Calculated properties

Crystal	Symmetry	System	experiment	Method	Remark	Result
MnBa2F6	Cmce, #64	-	-	PBE+U	-	a-axis lattice constant 17.90 angstrom; lattice constant b 6.104 angstrom; c-axis lattice parameter 6.101 angstrom
BaSnP2O8	C2/m	+0.8% uniaxial strain along [001]	BaSnP2O8 (C2/m): a = 8.214, b = 5.246, c = 7.894 Å (single crystal, single-crystal X-ray diffraction, on the paper's own axes); unstrained BaSnP2O8 (C2/m): density 4.369 g/cm³ (single crystal, 298 K, X-ray density, single-crystal X-ray diffraction)	DFT (PBEsol)	-	a-axis lattice constant 8.194 angstrom; lattice constant b 5.250 angstrom; c-axis lattice parameter 7.940 angstrom; ρ_calc 4.349 g cm⁻³; mean NN distance 1.682 angstrom; shortest Sn–neighbor distance in the first coordination shell 2.010 angstrom
ordered VTa0.5Nb0.5O4	C222, #21	biaxially strained by -1.5% in the (001) plane	-	DFT (PBE)	-	a-axis lattice constant 5.425 angstrom; lattice constant b 9.690 angstrom; c-axis lattice parameter 5.598 angstrom; ρ_calc 5.685 g cm⁻³; mean NN distance 1.987 angstrom; shortest O–neighbor distance in the first coordination shell 1.980 angstrom
MoTaS2Se2	P-6m2, #187	-	-	PBE+D3(BJ)	-	a-axis lattice constant 3.289 angstrom; c-axis lattice parameter 12.30 angstrom; ρ_calc 7.188 g cm⁻³; mean NN distance 2.496 angstrom
ordered W0.5Mo0.5N	P3m1, #156	-	-	DFT (PBE)	-	a-axis lattice constant 2.935 angstrom; c-axis lattice parameter 6.352 angstrom; ρ_calc 10.78 g cm⁻³; mean NN distance 1.993 angstrom; shortest W–neighbor distance in the first coordination shell 1.986 angstrom; first-shell W bond distance (max.) 2.078 angstrom
GaCo2Mg3	Fd-3m, #227	-	-	DFT (PBE)	-	a-axis lattice constant 11.49 angstrom
ordered Ba0.5Ca0.5Cd2Sb2	P2/m, #10	+4.5% uniaxial strain parallel to [010]	-	DFT (PBE)	-	a-axis lattice constant 7.824 angstrom; lattice constant b 5.023 angstrom; c-axis lattice parameter 8.167 angstrom; ρ_calc 5.764 g cm⁻³; mean NN distance 3.014 angstrom; shortest Ca–neighbor distance in the first coordination shell 3.345 angstrom
Si3Ge	P3m1	at 1.5 GPa	-	DFT (PBEsol)	-	a-axis lattice constant 3.849 angstrom; c-axis lattice parameter 19.09 angstrom; ρ_calc 3.192 g cm⁻³; mean NN distance 2.357 angstrom; mean bond length between the Ge site and its 4 nearest neighbours 2.381 angstrom
Nb2Sc2CN3	R-3m, #166	-	-	DFT (PBEsol)	-	a-axis lattice constant 3.152 angstrom; c-axis lattice parameter 30.84 angstrom; ρ_calc 6.190 g cm⁻³; mean NN distance 2.201 angstrom; shortest Nb–neighbor distance in the first coordination shell 2.173 angstrom; first-shell Nb bond distance (max.) 2.198 angstrom
CrW2CN2	Amm2	-	-	DFT (PBEsol)	-	a-axis lattice constant 2.762 angstrom; lattice constant b 2.828 angstrom; c-axis lattice parameter 14.57 angstrom; ρ_calc 13.41 g cm⁻³; mean NN distance 2.123 angstrom; shortest C–neighbor distance in the first coordination shell 2.158 angstrom
FePSe3	R-3, #148	biaxially strained by -1.5% in the (0001) plane	-	PBE+D3(BJ)	doubtful	a-axis lattice constant 6.067 angstrom; c-axis lattice parameter 17.52 angstrom; ρ_calc 5.774 g cm⁻³; mean NN distance 2.290 angstrom; shortest Fe–neighbor distance in the first coordination shell 2.374 angstrom; first-shell Fe bond distance (max.) 2.391 angstrom
ZrWMo2N4	P2/m	-1.5% uniaxial strain along [010]	-	r2SCAN meta-GGA	-	a-axis lattice constant 5.027 angstrom; lattice constant b 2.881 angstrom; c-axis lattice parameter 5.789 angstrom; ρ_calc 10.36 g cm⁻³; mean NN distance 2.180 angstrom; shortest Mo–neighbor distance in the first coordination shell 2.186 angstrom
Cu2Pt	C2/m, #12	biaxially strained by +2% in the (001) plane	-	DFT (PBE)	-	a-axis lattice constant 11.64 angstrom; lattice constant b 2.779 angstrom; c-axis lattice parameter 5.233 angstrom; ρ_calc 13.08 g cm⁻³; mean NN distance 2.578 angstrom; shortest Cu–neighbor distance in the first coordination shell 2.558 angstrom
ordered MoS0.5SeTe0.5	P3m1, #156	-	-	PBE+D3(BJ)	-	a-axis lattice constant 3.298 angstrom; c-axis lattice parameter 12.79 angstrom; ρ_calc 7.024 g cm⁻³; mean NN distance 2.521 angstrom; shortest S–neighbor distance in the first coordination shell 2.413 angstrom; first-shell S bond distance (max.) 2.413 angstrom
VTaS5	I4mm, #107	under 6 GPa	-	DFT (PBEsol)	-	a-axis lattice constant 6.307 angstrom; c-axis lattice parameter 9.362 angstrom; ρ_calc 3.497 g cm⁻³; mean NN distance 2.146 angstrom; shortest V–neighbor distance in the first coordination shell 2.054 angstrom; first-shell V bond distance (max.) 2.184 angstrom
Si4C3Ge	R3m, #160	-	-	rev-vdW-DF2	-	a-axis lattice constant 3.048 angstrom; c-axis lattice parameter 40.13 angstrom; ρ_calc 3.409 g cm⁻³; mean NN distance 1.957 angstrom
Zr6FeTe2	P-62m	+1.5% biaxial strain in the (0001) plane	unstrained Zr6FeTe2 (P-62m): a = 7.752, c = 3.626 Å (single crystal, single-crystal diffraction)	DFT (PBE)	-	a-axis lattice constant 7.952 angstrom; c-axis lattice parameter 3.560 angstrom; ρ_calc 7.313 g cm⁻³; mean NN distance 2.828 angstrom; shortest Fe–neighbor distance in the first coordination shell 2.603 angstrom; first-shell Fe bond distance (max.) 2.603 angstrom
NbNiSi	F-43m	-	-	DFT (PBEsol)	-	a-axis lattice constant 5.614 angstrom; ρ_calc 6.744 g cm⁻³; mean NN distance 2.431 angstrom
GeSb2Se4	I-4m2	at 6 GPa	-	DFT-LDA	-	a-axis lattice constant 5.470 angstrom; c-axis lattice parameter 10.70 angstrom; ρ_calc 6.559 g cm⁻³; mean NN distance 2.683 angstrom; shortest Se–neighbor distance in the first coordination shell 2.611 angstrom; first-shell Se bond distance (max.) 2.809 angstrom
GeSiO4	Cm	-1% biaxial strain in the (100) plane	-	DFT (PBE)	-	a-axis lattice constant 9.925 angstrom; lattice constant b 10.41 angstrom; c-axis lattice parameter 5.086 angstrom; ρ_calc 2.407 g cm⁻³; mean NN distance 1.671 angstrom; shortest Si–neighbor distance in the first coordination shell 1.632 angstrom
AlAu2Mg	P6_3/mmc, #194	-	-	DFT (PBE)	-	a-axis lattice constant 4.412 angstrom; c-axis lattice parameter 8.714 angstrom; ρ_calc 10.06 g cm⁻³; mean NN distance 2.723 angstrom; shortest Au–neighbor distance in the first coordination shell 2.658 angstrom; first-shell Au bond distance (max.) 2.966 angstrom
SnCdSi2O7	C2, #5	-	-	DFT (PBE)	-	a-axis lattice constant 6.856 angstrom; lattice constant b 8.640 angstrom; c-axis lattice parameter 4.714 angstrom; ρ_calc 4.865 g cm⁻³; mean NN distance 1.733 angstrom; β angle of the conventional unit cell 102.6 °
In3P2As	P3m1	-1% biaxial strain in the (0001) plane	-	r2SCAN meta-GGA	-	a-axis lattice constant 4.180 angstrom; c-axis lattice parameter 10.41 angstrom; ρ_calc 5.075 g cm⁻³; mean NN distance 2.563 angstrom; shortest In–neighbor distance in the first coordination shell 2.553 angstrom; first-shell In bond distance (max.) 2.635 angstrom
AlGa3N3P	P3m1, #156	-	-	DFT-LDA	-	a-axis lattice constant 3.281 angstrom; c-axis lattice parameter 10.91 angstrom; ρ_calc 5.045 g cm⁻³; mean NN distance 1.966 angstrom
ordered Li2InSb0.5As0.5	P4/mmm, #123	-	-	DFT (PBEsol)	-	a-axis lattice constant 4.599 angstrom; c-axis lattice parameter 7.040 angstrom; ρ_calc 5.065 g cm⁻³; mean NN distance 2.863 angstrom
Al4Ni2TaTi	Pmm2, #25	-	-	DFT (PBEsol)	-	a-axis lattice constant 2.888 angstrom; lattice constant b 4.358 angstrom; c-axis lattice parameter 9.057 angstrom; ρ_calc 6.616 g cm⁻³; mean NN distance 2.545 angstrom; shortest Al–neighbor distance in the first coordination shell 2.437 angstrom
In2AlAsSb2	Pm	-	-	DFT (PBE)	-	a-axis lattice constant 7.780 angstrom; lattice constant b 4.477 angstrom; c-axis lattice parameter 11.01 angstrom; ρ_calc 4.982 g cm⁻³; mean NN distance 2.669 angstrom; β angle of the conventional unit cell 90.08 °
ordered Si0.625Ge0.375	P-43m, #215	under 1 GPa	-	DFT (PBEsol)	-	a-axis lattice constant 5.491 angstrom; ρ_calc 3.594 g cm⁻³; mean NN distance 2.366 angstrom; shortest Si–neighbor distance in the first coordination shell 2.354 angstrom; first-shell Si bond distance (max.) 2.386 angstrom; relative volume change -1.135 %
CoReP	Pnma, #62	-	-	DFT (PBE)	-	a-axis lattice constant 5.626 angstrom; lattice constant b 3.794 angstrom; c-axis lattice parameter 6.709 angstrom; ρ_calc 12.81 g cm⁻³; mean NN distance 2.221 angstrom; shortest P–neighbor distance in the first coordination shell 2.163 angstrom
Ta2W3CN4	Amm2	-	-	DFT (PBEsol)	-	a-axis lattice constant 2.852 angstrom; lattice constant b 2.893 angstrom; c-axis lattice parameter 25.05 angstrom; ρ_calc 15.77 g cm⁻³; mean NN distance 2.190 angstrom; shortest C–neighbor distance in the first coordination shell 2.194 angstrom
ordered RbSnCl1.5I1.5	Pmmm, #47	-	-	DFT (PBE)	-	a-axis lattice constant 5.523 angstrom; lattice constant b 6.041 angstrom; c-axis lattice parameter 12.66 angstrom; ρ_calc 3.521 g cm⁻³; mean NN distance 3.125 angstrom; shortest Rb–neighbor distance in the first coordination shell 3.954 angstrom
BiCrSrBaSe6	F-43m, #216	-	-	DFT (PBE)	-	a-axis lattice constant 10.53 angstrom; ρ_calc 5.459 g cm⁻³; mean NN distance 2.751 angstrom